| Crystal | Space group | Functional | Remark | Result | expt. |
|---|---|---|---|---|---|
| Cs₂FeCrF₈ | P-62m | r2SCAN+rVV10 | - | bulk modulus 38 GPa | - |
| Li₂BaS₂ | I4/mmm | r2SCANh | - | volume 20 Å³/atom | - |
| U₂TaC₃ | P-6m2 | DFT (r2SCAN) | - | density 14.27 g/cm³; energy above competing phases 3 meV/atom; cohesive energy 7.44 eV/atom; states at Fermi level 0.78 per eV per atom | - |
| KTlMg₂F₆ | Fm-3m | hybrid DFT (HSE06) | - | calculated least direct gap 6.43 eV; density 5.03 g/cm³; energy above competing phases 11 meV/atom | - |
| Gd₂PtTl | P4/mmm | DFT (r2SCAN) | - | volume 25 Å³/atom | - |
| Zn(OH)2 | P212121 | DFT-PBE | - | volume 11 Å³/atom | volume = 10.65 Å³/atom (50 K, diffraction) |
| MnO₂ (manganese(IV) oxide) | I4/m | r2SCAN+U | - | shear modulus 51 GPa; Young's modulus 136 GPa | - |
| MgMnO₃ | R-3 | r2SCAN+U | - | density 4.37 g/cm³; energy above competing phases -5 meV/atom | - |
| Rb₃LaCl₆ | Fm-3m | DFT (r2SCAN) | - | net magnetic moment 0.0 μB/atom | - |
| Cu(AsF₆)F | Imma | DFT (r2SCAN) | - | energy to give off F2 4.58 eV per molecule; mass that the first step gives off as F2 14.0 % | - |
| Ac₂SbI₃ | Pc | r2SCAN+D4 | the crystal is unstable | energy to give off solid I -0.27 eV per I atom | - |
| V₂Co₅Si₃ | I4/m | DFT (r2SCAN) | - | formation energy -0.5 eV/atom | - |